Calculated properties

According to optPBE-vdW, Ru$_4$IrCu$_3$Al$_8$ (Amm2) has a formation enthalpy of -0.58 eV atom⁻¹.
At the r2SCAN level, InCrO$_2$ (C2/m) (+1.5% isotropic strain within the (010) plane) shows a lattice constant a of 5.227 angstrom, a lattice constant b of 2.979 angstrom, a length of lattice vector c of 6.857 angstrom, a volumetric mass density of 6.386 g/cm^3, a mean distance to the closest neighbouring atom of 2.079 angstrom and a minimum first-shell distance around In of 2.292 angstrom.
At the BLYP level, Ti$_4$NiGaN$_2$ (P-6m2) shows a N(E) within ~0.2 eV of E$_F$ of 0.753 states/eV per atom.
At the HSE06 level, Hg2MgSTe2 (I-4m2) (-1% biaxial strain in the (110) plane) shows an out-of-plane strain ε$_⊥$ for the (110) orientation of 1.337 %.
According to PBEsol, Y$_3$MoS$_6$ (R-3) (remark: not the ground state) has a volumetric mass density of 4.324 g/cm^3, a mean distance to the closest neighbouring atom of 2.518 angstrom, a lattice constant a of 11.54 angstrom, a length of lattice vector c of 11.09 angstrom and a mean radius of the first coordination shell around the sulfur site of 2.798 angstrom.
According to PBEsol, LiSnH (P2$_1$/m) has a volumetric mass density of 4.337 g/cm^3, a mean distance to the closest neighbouring atom of 1.900 angstrom, a lattice constant a of 4.535 angstrom, a lattice constant b of 4.360 angstrom, a length of lattice vector c of 5.187 angstrom and a β (conventional cell) of 109.0 degrees.
According to LDA, RhB (P6$_3$/mmc) has a formation enthalpy of -0.39 eV atom⁻¹.
At the r2SCAN+D3(BJ) level, Y3Sc2SiTe5 (C2/m) (+0.8% biaxial strain in the (010) plane) shows a mean atomic volume of 29.5 Å^3/atom.
According to rSCAN, Co$_3$Al$_2$ (P4/mmm) (+1% isotropic strain within the (001) plane) has a N(E) within ~0.2 eV of E$_F$ of 0.565 states/eV per atom, a spin polarization near E$_F$ of -24.57 % and a maximum site-projected spin moment of 2.066 μB.
According to r2SCAN, CoNi$_2$Pt$_3$Al$_6$ (Pm) has a volumetric mass density of 9.790 g/cm^3, a mean distance to the closest neighbouring atom of 2.528 angstrom, a lattice constant a of 6.424 angstrom, a lattice constant b of 3.150 angstrom, a length of lattice vector c of 8.152 angstrom and a β (conventional cell) of 108.3 degrees.
According to PBEsol, SiSe$_2$ (C2/c) has a mean atomic volume of 25.4 Å^3/atom. In experiments on SiSe2 (Ibam), the volume is 28.28 Å³/atom (diffraction).
At the r2SCAN level, TlNiAlF$_6$ (P312) (+2.4% isotropic strain within the (0001) plane) (remark: doubtful) shows a hole effective mass (harmonic mean over directions) of 8.953 m_0.
According to MACE-MPA-0 (machine-learned potential), Cs3K2AgSb2 (R-3m) has a mean atomic volume of 42.3 Å^3/atom.
At the PET-OMAD-S (machine-learned potential) level, GePb$_{11}$ (P31m) shows a bulk modulus B$_0$ of 30 GPa.
At the r2SCAN level, hcp Lu (remark: without LO-TO splitting) shows a highest phonon wavenumber at q = 0 (without LO–TO splitting) of 127 1/cm.
According to LDA, ferroelectric LiNbO$_3$ (remark: doubtful) has an electron effective mass m* of 1.30 m_0.
At the LAK level, CeIrAl4Ga2 (P4/mmm) (at 6 GPa) shows a N(E) within ~0.2 eV of E$_F$ of 0.568 states/eV per atom.
According to PBEsol, BaPdO$_3$ (P6$_3$/mmc) has a lowest optical-branch frequency at the BZ center (negative for an imaginary mode) of -60.34 1/cm.
At the HSE06 level, eta-AuSn$_4$ (Ccce) shows a theoretical bandgap energy of 0.00 eV.
At the AM05 level, Cs$_2$HgPo$_2$ (C2/m) shows an electron effective mass m* of 0.25 m_0.
According to HSE06, Pb$_2$CdSnS$_4$ (R-3m) has a formation enthalpy of -0.52 eV atom⁻¹.
At the AM05 level, NaAlW$_2$O$_8$ (P-3m1) shows a mean atomic volume of 14.5 Å^3/atom.
According to PBEsol, Mo2TiCrN4 (Imma) (on the lattice of Hf2TiCrN4) has a magnetic moment per atom of 0.37 μ_B/atom.
According to PBEsol, Rh$_7$Ag (Fm-3m) (-1.2% isotropic strain within the (001) plane) has a theoretical bandgap energy of 0.00 eV.
According to r2SCAN, TiVMoGa$_4$ (I-4m2) has a volumetric mass density of 7.416 g/cm^3, a mean distance to the closest neighbouring atom of 2.591 angstrom, a lattice constant a of 6.379 angstrom, a length of lattice vector c of 5.212 angstrom and an average distance from the Ti site to its 4 nearest neighbors of 2.704 angstrom.
At the CHGNet 0.3.0 (machine-learned potential) level, La$_2$NiCdO$_6$ (R-3) shows a bulk modulus B$_0$ of 132 GPa.
According to HSE06, FeSi-type ZrSb has a theoretical bandgap energy of 0.00 eV.
According to PBEsol, In$_3$AsS$_3$ (Cm) (-1.5% isotropic strain within the (010) plane) has an energy relative to the unstrained structure of 2.929 meV atom⁻¹ and a mean biaxial stress (tension positive) of -0.917 GPa.
At the HSE06+D3 level, C$_4$H$_{12}$Si (Pnma) shows a distance from C to its farthest first-shell neighbor of 1.093 angstrom.
According to HSE06, NbSi$_2$ (Cmcm) has a theoretical bandgap energy of 0.00 eV. In experiments on NbSi2 (P6222), the band gap is 0 eV (a metal, no gap).
At the PBEsol level, Hf$_2$MoCd (P4/mmm) (remark: without LO-TO splitting) shows a highest phonon wavenumber at q = 0 (without LO–TO splitting) of 197 1/cm.
According to vdW-DF, Sc$_3$HfCd$_4$ (P4/mmm) has a N(E) within ~0.2 eV of E$_F$ of 1.129 states/eV per atom.